Simulation summary

| Crystal | Space group | Functional | Result | expt. |
|---|---|---|---|---|
| rock salt scandium arsenide | Fm-3m, cubic | r2SCAN | bulk modulus 92 GPa | - |
| bismuth trifluoride | P6₃/mmc, hexagonal | PBEsol | volume 12.8 Å³/atom | BiF3 (Fm-3m): volume 12.10 Å³/atom (295 K, diffraction) |